Computed values

Compound & Space group & System & Functional & Remark & Result & observed \\
\hline
V$_{2}$YLaO$_{8}$ & I-4m2 & - & vdW-DF-cx & doubtful & reciprocal of the direction-averaged inverse hole effective mass 3.972 mₑ & - \\
NiAu & P4/nmm & - & PBEsol+DMFT & - & long-time d-shell moment in the paramagnet (maximum over sites) 0.383 μ_B; largest equal-time local magnetic moment of any d shell 1.026 μ_B; quasiparticle mass enhancement 2.564 & - \\
Ge$_{3}$Si$_{2}$C & P3m1 & - & HSE06 & - & mean density of states in a window of roughly ±0.2 eV centred on E$_{F}$ 0.043 states/eV per atom; modulus of rigidity (Hill average) 66.72 GPa; polycrystalline Young's modulus (Hill) 163.2 GPa; elastic stiffness c11 181.2 GPa; elastic stiffness c12 55.37 GPa; elastic stiffness c13 43.43 GPa & - \\
Ge$_{3}$C$_{5}$ & P1 & - & HSE06 & doubtful & calculated minimum direct band gap 1.790 eV & - \\
GaCo$_{2}$Sc$_{3}$ & P4/mmm & -1.2% uniaxial strain along [001] & HSE06 & - & net spin moment 0.24 μ_B/atom & - \\
BaAg2HfSe2S2 & C2 & - & AM05 & - & ΔH$_{f}$ -1.02 eV per atom & - \\
TiGe3C4 & R3m & - & GFN1-xTB (tight binding) & - & electron effective mass 2.60 mₑ & - \\
Pt$_{5}$Rh & P2/m & - & HISS & - & mean density of states in a window of roughly ±0.4 eV centred on E$_{F}$ 1.029 states/eV per atom & - \\
Au2CuSbSe4 & I-42m & at 1 GPa & r2SCAN+SOC & - & mean density of states in a window of roughly ±0.2 eV centred on E$_{F}$ 0.421 states/eV per atom & - \\
Sn$_{2}$Cu$_{3}$Rh$_{6}$Si & Immm & - & PBEsol & - & average volume per atom 13.7 A^3/atom & - \\
GaCuPt & P6$_{3}$/mmc & - & rev-vdW-DF2 & doubtful: it includes the strain energy of another functional's geometry & ΔH$_{f}$ -0.34 eV per atom & - \\
Li3WO3F3 & R3 & - & HSE06 & doubtful & electron effective mass 4.85 mₑ & - \\
C$_{2}$H$_{6}$Zn & P2$_{1}$/c & at 1 GPa & rVV10 & - & minimum optical phonon frequency ω$_{min}$ at the Γ point (imaginary modes negative) 61.55 cm⁻¹ & - \\
Al$_{2}$CaB$_{2}$O$_{7}$ & R32 & - & LDA & doubtful: it includes the strain energy of another functional's geometry & ΔH$_{f}$ -3.18 eV per atom & - \\
AlInSc$_{2}$N$_{4}$ & R-3m & - & r²SCAN & - & average volume per atom 11.0 A^3/atom & - \\
TaCuN$_{2}$ & P4/mmm & - & HSE06 & - & calculated band-gap energy 0.00 eV & TaCuN2 (delafossite, R-3m): band gap 1.5 eV (powder, diffuse reflectance) \\
HfPdNi2Ge2 & P4mm & +1% biaxial strain in the (001) plane & revTPSS & - & calculated band-gap energy 0.00 eV & - \\
ZnHg$_{3}$Te$_{4}$ & I-42m & - & GAM & without LO-TO splitting & ω$_{max}$(Γ) 134 cm⁻¹ & - \\
In7Sn2 & P-31m & - & PBEsol+SOC & - & mean density of states in a window of roughly ±0.4 eV centred on E$_{F}$ 0.456 states/eV per atom & - \\
ZnO & I4/m & - & mBEEF & - & average volume per atom 14.3 A^3/atom & ZnO (P63mc): volume 11.90 Å³/atom (293 K, diffraction) \\
SnSi$_{4}$C & Imm2 & - & PET-OMat-S (machine-learned potential) & - & average volume per atom 18.8 A^3/atom & - \\
Pb3S2Se & I4/mmm & at 2 GPa & HSE06 & - & a-axis lattice constant 4.223 Å; lattice parameter c 17.90 Å; ρ$_{calc}$ 7.956 g/cm³; mean distance to the closest neighbouring atom 2.946 Å; shortest Se–neighbor distance in the first coordination shell 2.986 Å; longest Se bond length in the first coordination shell 3.039 Å & - \\
Rh$_{6}$MoW & P-6m2 & - & MACE-MPA-0 (machine-learned potential) & without LO-TO splitting & ω$_{max}$(Γ) 227 cm⁻¹ & - \\
Hf$_{2}$La$_{2}$O$_{5}$Se$_{2}$ & I4/mmm & - & DD-RSH-CAM & - & calculated minimum direct band gap 3.301 eV & - \\